DFT results

strontium hafnium sulfide (P4mm) was studied in HSE06@PBE, where its calculated smallest direct gap equals 2.216 eV.
Within DFT (LDA), a two-dimensional (2D) nanosheet of Al₂SeS is found to have a calculated smallest direct gap of 2.642 eV.
Within HSE06@PBE, Hf₃Si₃N₈ (C2) (at 20 GPa) is found to have a calculated smallest direct gap of 2.907 eV.
Al₆N₅P (Cm) was studied in DFT-HSE06, where its calculated smallest direct gap equals 1.631 eV.
tin selenide (Cmcm) (on the lattice of PbSe) was studied in HSE06@PBE, where its calculated smallest direct gap equals 0.846 eV. In the lab, unstrained SnSe (orthorhombic layered, Pnma) shows a smallest direct gap of 1.06 eV (single crystal, 300 K, spectroscopic ellipsometry).
SnZnS₂ (P6̄m2) was studied in PBE0@PBE, where its calculated smallest direct gap equals 2.901 eV.
InGa3N4 (Pm) (+1% uniaxial strain along [010]) was studied in HSE06@PBE, where its calculated smallest direct gap equals 1.945 eV. In experiments on In0.25Ga0.75N (alloy, wurtzite, P63mc), the band gap is 2.71 eV (film, spectroscopic ellipsometry).
Within WC, Li₇TaO₆ (R3) is found to have a calculated smallest direct gap of 4.671 eV.
Sr2MgGe2O7 (P-421m) (-0.5% uniaxial strain along [001]) was studied in DFT-PBE, where its calculated smallest direct gap equals 3.886 eV.
Within DFT-HSE06, hexagonal delafossite ScCuO₂ (-0.8% biaxial strain in the (0001) plane) (remark: doubtful: the step to a band edge, which was taken from another method's bands, may not hold here) is found to have a calculated smallest direct gap of 3.861 eV. Experimentally, unstrained ScCuO2 (3-layer polytype, R-3m) has an optical gap of 3.88 eV (powder, UV-vis absorption spectra).
M'-yttrium tantalate (P2/c) (started as P2/c) was studied in HSE06@PBE, where its calculated smallest direct gap equals 6.372 eV. When YTaO4 (C2/c) is measured, the optical gap is 5.0 eV (single crystal, absorption edge from Tauc plots of polarized transmittance).
In₂Ga₃YN₆ (P3m1) (+1.5% biaxial strain in the (0001) plane) was studied in HSE06@PBE, where its calculated smallest direct gap equals 1.535 eV.
MgZnO₂ (C2/m) (-1.5% biaxial strain in the (001) plane) was studied in DFT-PBEsol, where its calculated smallest direct gap equals 2.497 eV. Experimentally, MgZnO2 (alloy, P63mc) has a band gap of 4.5 eV (film).
Al₂AsSb (P4̄m2) (-1% biaxial strain in the (001) plane) was studied in GW (G0W0 from PBE), where its calculated smallest direct gap equals 1.146 eV.
Within GW (G0W0 from LDA), GeZrO₄ (Cmmm) is found to have a calculated smallest direct gap of 3.129 eV.
half-Heusler TiCoSb (F-43m) (+2.4% uniaxial strain along [110], other dimensions held) was studied in DFT-PBEsol, where its calculated smallest direct gap equals 1.718 eV.